Calculated properties

Within r2SCAN+D3(BJ), the neutral Si vacancy (V_Si) (9-fold site) in hexagonal magnesium rhodium silicide MgRh₆Si₄ [P6̄m2] (33-atom host supercell, chemical potentials taken from the elemental phases) is found to have a formation energy of 5.08 eV.
Within rMS-RPBEl, Ti12Al6CN5 [P-31m] is found to have a volume of 13.4 Å³ per atom.
monoclinic hafnium tantalum carbide Hf₅TaC₆(010) surface [C2/m] (9.7-Å-thick slab) was studied in PBEsol, where its work function equals 3.47 eV.
tetragonal LaPt₂Zn₄ intermetallic [P4₂/mnm] was studied in WC, where its density of states within about 0.4 eV of the Fermi level equals 0.381 states/eV per atom.
The (100) surface of La4CoTe2 [I4/mmm] (12.1 Å film) was studied in PBEsol, where its work function equals 2.62 eV.
Within MACE-MPA-0 (machine-learned potential), double perovskite La₂NiPtO₆(010) surface (11.3-Å-thick slab) is found to have a surface energy of 1.16 J/m².
Within r²SCAN, a Rh substitutional on Nb (Rh_Nb) in fergusonite yttrium niobate [C2/c] (1-in-4 replacement) is found to have a net spin moment of the cell of 2 μB and a largest spin moment on one atom of 0.921 μB.
Within PBEsol, the neutral Pt vacancy (V_Pt) (14-fold site) in rhombohedral Sc₄Pt₃Ag intermetallic [R3̄m] (supercell size: 32 atoms) is found to have a density of states within about 0.4 eV of the Fermi level of 0.725 states/eV per atom.
Within OFR2, rhombohedral CrNbCN [R3m] is found to have a density of states within about 0.4 eV of the Fermi level of 0.274 states/eV per atom, a spin polarisation near the Fermi level of -32.00 % and a largest spin moment on one atom of 2.309 μB.
TaNb2Ge6 [C222] was studied in r2SCAN+SOC, where its density of states within about 0.4 eV of the Fermi level equals 0.318 states/eV per atom.
orthorhombic hafnium chromium phosphide HfCrP(001) surface [Pnma] (14.9-Å-thick slab) was studied in PBEsol, where its calculated band gap equals 0.00 eV.
triclinic barium bismuthate (BaBiO₃) [P1̄] was studied in r²SCAN, where its volume equals 16.6 Å³ per atom. As measured, BaBiO3 (C2/m) has a volume of 16.35 Å³/atom (diffraction).
Within r²SCAN, the (110) face of tetragonal Ta₃Ru₂Al intermetallic [P4/mmm] (4.2-Å-thick slab) is found to have a density of states within about 0.2 eV of the Fermi level of 0.994 states/eV per atom.
hexagonal Ni₂PTe₂ [P6₃/mmc] was studied in r2SCAN+D3(BJ), where its volume equals 19.3 Å³ per atom.
TiNb2Cu [P4mm] was studied in PET-MAD-S 1.6 (machine-learned potential), where its elastic constant C44 equals 44.93 GPa, its Poisson's ratio (Hill average) equals 0.363, its longitudinal speed of sound in a polycrystal equals 4.932 km/s, its transverse speed of sound in a polycrystal equals 2.285 km/s and its elastic Debye temperature equals 303.2 K.
Within r2SCAN+rVV10, hexagonal Ti₃In₃Al₂ intermetallic [P6̄2m] is found to have a formation energy of -0.28 eV per atom.
Within r²SCAN, hexagonal CoNi₅ intermetallic [P6̄m2] is found to have a bulk modulus of 219 GPa.
Sn substituting for Sb in PoSbI [C2/m] (1 in 12) was studied in vdW-DF2 (remark: doubtful: it includes the strain energy of another functional's geometry), where its substitution energy equals 0.05 eV.
A freestanding sheet of monoclinic HfSTe [P2/m] (2 monolayers) was studied in r2SCAN+D3(BJ), where its mean distance to the nearest neighbour equals 2.651 Å, its height between the outermost atoms equals 10.27 Å and its mean spacing of the layers equals 6.518 Å.
Within LDA, NbRh [Pmma] is found to have a density of states within about 0.4 eV of the Fermi level of 0.898 states/eV per atom.
The (001) face of orthorhombic scandium monogermanide (ScGe) [Pnma] (5.4-Å-thick slab) was studied in r²SCAN, where its surface energy equals 1.65 J/m².
Within r²SCAN, monoclinic strontium tin sulfide SrSnS₂(010) surface [P2₁/m] (6.2-Å-thick slab) is found to have an ionization potential of 4.49 eV.
monoclinic barium niobium zinc oxide BaNb₆ZnO₉ [Cm] (closely spaced dopants) was studied in HSE12s, where its density of states within about 0.4 eV of the Fermi level equals 0.155 states/eV per atom.
The neutral Se vacancy (V_Se) in trigonal cobalt(II) selenide (CoSe) [P3̄m1] (supercell size: 36 atoms) was studied in r²SCAN (remark: doubtful: the cells may be in different spin or electronic states, so their differences needn't come from the stated change), where its density of states within about 0.4 eV of the Fermi level equals 0.702 states/eV per atom and its net spin moment of the cell equals 36.17 μB.
An Y substitutional on Sc (Y_Sc) (site 2 of 2) in tetragonal Sc₈GeAs₅ [I4̄] (1-in-16 replacement) was studied in PBEsol, where its substitution energy equals 0.09 eV.
Within HSE06, an Ir substitutional on Au (Ir_Au) in tetragonal Nb₃Au₂ intermetallic [I4/mmm] (Ir doping level: 10%) is found to have a density of states within about 0.4 eV of the Fermi level of 0.524 states/eV per atom.
Within SCAN+rVV10, the (110) face of tetragonal MgHfIr₂ intermetallic [P4/mmm] (9.1-Å-thick slab) (remark: doubtful: it includes the strain energy of another functional's geometry) is found to have a surface energy of 2.57 J/m².
Within HSE06, monoclinic YLuH₂O₂S₂ [Pm] is found to have a calculated band gap of 3.76 eV.
Ga3B2P5 [R3m] was studied in HSE06, where its calculated widest gap near the Fermi level equals 1.373 eV and its calculated gap between filled and empty levels equals 1.373 eV.
An Al substitutional on Ge (Al_Ge) (site 8 of 9) in rhombohedral Ge₉C [R3m] (1-in-36 replacement) was studied in r²SCAN, where its density of states within about 0.4 eV of the Fermi level equals 0.100 states/eV per atom.
The neutral Zn vacancy (V_Zn) (next to 2 Ta and 10 Zn) in cubic TaZn₇ intermetallic [Fm3̄m] (tantalum-rich, 32 atoms/cell) was studied in r²SCAN (remark: doubtful), where its formation energy equals 0.10 eV.
Within PBEsol, tetragonal tungsten ruthenium silicide WRu₂Si [P4/mmm] is found to have an elastic Debye temperature of 481.9 K.